- orthorhombic NiTeO3 (nickel tellurite) (Pnma): r2SCAN+U+rVV10 largest atom-resolved magnetic moment 1.69 μB, net magnetization 0.00 T, energy gain of the FM state over the most stable alternative spin configuration -26 meV per magnetic atom [experimental value: ordered moment 1.88 μB (for Ni, along b, 2.5 K, neutron powder diffraction)]